DFT results

Formula & Symmetry & Case & Method & Remark & Result & lab value \\
\hline
molybdenum(IV) selenide & P63/mmc & - & HSE06+D3 & without LO-TO splitting & highest phonon wavenumber at q = 0 (without LO–TO splitting) 379 cm-1 & MoSe2 (bilayer, P63/mmc): highest zone-centre phonon = 354 cm⁻¹ (few layers, 2 layers, 4 K, near-resonant Raman) \\
zinc germanium dinitride & I-42d & - & r2SCAN+rVV10 & - & net magnetic moment μ 0.0 Bohr magnetons per atom & - \\
CaY3O2N2 & P3m1 & - & r2SCAN & - & heat of formation -2.3 eV/atom & - \\
PbSn2PoTe2 & P3m1 & - & HSE06 & - & calculated lowest direct bandgap 0.43 eV & - \\
AgCu2PSe4 & Pmn21 & temperature: 600, bands: hse06, carriers: holes, doping: 19 & AMSET without the carriers' screening of phonons (r2SCAN's bands fitted to HSE06's, with spin-orbit coupling) & - & hole mobility at 600 K (AMSET) 33 cm²/(V s); second-best-axis μ_p at 600 K computed with AMSET 35 cm²/(V s); polar optical phonon (POP) fraction of intrinsic hole scattering at 600 K 88 %; 1/τ_POP (holes, pure crystal, 600 K) 57.4 per ps; hole drift mobility μ computed using AMSET at a carrier density of 10¹⁹ cm⁻³ and 600 K 25 cm²/(V s); hole conductivity σ_p from AMSET (10¹⁹ holes/cm³, 600 K) 40 S/cm & - \\
bazirite (barium zirconium trisilicate) & - & - & HSE06 & - & calculated band gap 6.5 eV & - \\
NaLi2Ga & Fm-3m & - & r2SCAN & - & calculated band gap 0.0 eV & - \\
YSbCl6 & R-3 & - & r2SCAN+rVV10 & - & theoretical density 3.24 g/cm³; energy relative to the most stable decomposition products 65 meV/atom; crystal binding energy relative to isolated atoms 3.69 eV/atom & - \\